Computed values

| Crystal | Space group | System | measured | Functional | Remark | Result |
|---|---|---|---|---|---|---|
| Se₈Sn₃Zr | P-3m1 | - | - | PBE0@PBE | - | calculated band gap 1.61 eV |
| AlB₂Fe₂ | Cmmm | (100) biaxial strain, ε = +0.5% | unstrained AlB2Fe2 (Cmmm): volume = 9.28 Å³/atom (diffraction) | SevenNet-l3i5 (machine-learned potential) | - | volume 9.3 Å³ per atom |
| BaBeSe₂ | P3m1 | - | - | PET-OMat-S+D3(BJ) (machine-learned potential) | - | formation energy -0.85 eV per atom |
| HfO₆Pb₂Zr | P4/mmm | - | - | PBEsol | - | lowest optical phonon at the zone centre (negative if imaginary) -123.8 cm⁻¹; mean electronic relative permittivity 6.835 |
| Ni₂PdRuSi₄ | Pm | - | - | PBEsol | - | density 7.031 g/cm³; mean distance to the nearest neighbour 2.332 Å; lattice constant a 5.502 Å; lattice constant b 3.087 Å; lattice constant c 6.080 Å; β of the conventional cell 90.18 ° |
| hexagonal GaInO₃ | P6₃/mmc | pressurized to 3 GPa | - | PBE | - | mean electron effective mass 0.19 electron masses |
| Mo₂S₇SeW₂ | Cm | - | - | PBE+D3(BJ) | - | formation energy -0.93 eV per atom |
| polar orthorhombic O₂Zr | - | (100) biaxial strain, ε = +2% | unstrained O2Zr (phase not stated): band gap = 5.8 eV (indirect) | HSE06@PBE | - | calculated band gap 5.65 eV |
| PbSiSn | Cm | - | - | PBE | - | volume 32.4 Å³ per atom |
| BHf₆SiSn | P-6 | - | - | PET-OMat-S (machine-learned potential) | - | lowest optical phonon at the zone centre (negative if imaginary) 86.04 cm⁻¹ |
| HfN₂Nb | P-6m2 | - | - | LDA | - | density of states within about 0.2 eV of the Fermi level 0.345 states/eV per atom; mean Fermi velocity 4.571 10⁵ m/s |
| CFe₄Hf₂Sn | P4/mmm | at the lattice parameters of Ti₂Fe₄SnC | - | PBE | doubtful: the average over energy may be far from the value at the Fermi level itself, and can even change the other way | density of states within about 0.2 eV of the Fermi level 0.195 states/eV per atom |
| MoW₂Zr | P2/m | pressurized to 10 GPa | - | PBE | - | density of states within about 0.2 eV of the Fermi level 0.726 states/eV per atom; mean Fermi velocity 5.286 10⁵ m/s |
| Cd₅S₂Te₈Zn₅ | Cm | - | - | Stillinger-Weber (force field) | - | volume 29.1 Å³ per atom |
| zinc-blende AlP | - | (001) biaxial strain, ε = -1% | - | PET-OMat-S (machine-learned potential) | - | volume 20.7 Å³ per atom |
| 1T-PtSe₂ | P-3m1 | (0001) biaxial strain, ε = +1% | unstrained PtSe2 (P-3m1): volume = 20.18 Å³/atom (diffraction) | rev-vdW-DF2 | - | volume 20.7 Å³ per atom |
| Ba₃O₉SnZr₂ | P4/mmm | - | - | MACE-MPA-0+D3(BJ) (machine-learned potential) | - | volume 14.9 Å³ per atom |
| Co₃Cu₄ | R-3m | (0001) biaxial strain, ε = +1% | - | PBEsol | - | lattice constant a 2.492 Å; lattice constant c 43.27 Å; density 9.227 g/cm³; mean distance to the nearest neighbour 2.492 Å; shortest distance from Co to its first shell of neighbours 2.492 Å; longest distance from Co to its first shell of neighbours 2.511 Å |
| FLi | Fm-3m | (001) biaxial strain, ε = +0.5% | - | RPBE+D3 | - | energy relative to the unstrained cell -0.060 meV/atom; mean in-plane stress, positive in tension 0.505 GPa |
| Hf3S5Te | - | sheet, +6% biaxial strain in its plane | - | PBE | doubtful | electron affinity 4.78 eV |
| 3C-Ag | - | - | bulk modulus = 100 GPa (approximate value) | GFN1-xTB (tight binding) | - | bulk modulus 112 GPa |
| CuAu-ordered Ga2SbAs | P-4m2 | -0.8% biaxial strain in the (110) plane | - | SCAN | - | volume 25.5 Å³ per atom |
| Co₃Ni₂Ru₃ | Pmm2 | - | - | PBEsol | - | net magnetic moment 0.11 μB per atom |
| CNTaZr | P3m1 | - | - | SCAN | doubtful: it includes the strain energy of another functional's geometry | formation energy -0.82 eV per atom |